Simulation summary

compound, symmetry, case, experiment, theory, remark, result
Mg3ZnF8, Immm, -, -, WC, -, theoretical band-gap energy 5.42 eV
InAl5P6, Cm, -, -, PET-OMat-S (machine-learned potential), -, min. optical phonon freq. at Γ (imag. as negative) 60.24 1/cm
zinc silicon nitride, R3m, at 3 gigapascals, -, PBE+D3(BJ), -, atomic volume 10.3 A^3/atom
LaYAl2O6, I-42m, "ε_[100] = -2.4%, uniaxial", -, LDA, -, electron effective mass m* 0.63 mₑ
WMoS3Se, P3m1, +0.5% biaxial strain in the (0001) plane, -, PBE+D3(BJ), -, atomic volume 18.1 A^3/atom
silicon(IV) oxide, C2, at 10 gigapascals, SiO2 (P3121) at ambient pressure: volume 12.58 Å³/atom (diffraction), PET-OMat-S+D3(BJ) (machine-learned potential), -, atomic volume 12.7 A^3/atom
ScAlN2, P4/mmm, "+2% biaxial strain in the (110) plane, other dimensions held", -, GW (G0W0@PBE), -, theoretical min. direct gap 1.769 eV
BaMgS2, R-3m, -, -, HSE06@PBE, -, theoretical band-gap energy 2.84 eV
SrAg2Hg, Cmcm, "ε_[001] = +3.6%, uniaxial", -, GGA-PBE, doubtful, ΔE vs. the undeformed cell 2.653 meV atom⁻¹
alpha-titanium, -, -, Debye temperature 420 K (low-temperature value), r²SCAN, -, θ_D^el 435.7 K
TiTaRuCu, P4mm, -, -, GGA-PBEsol, -, second-order elastic constant C13 173.6 GPa; second-order elastic constant C33 262.0 GPa; second-order elastic constant C44 74.07 GPa; isotropic Poisson ratio (VRH) 0.342; polycrystalline longitudinal elastic wave velocity v_l 5.237 km/s; transverse elastic wave velocity in the polycrystal 2.564 km/s
NaSr2Ta3O10, P4/mmm, cell parameters taken from NaCa2Ta3O10, -, r²SCAN, -, theoretical min. direct gap 2.802 eV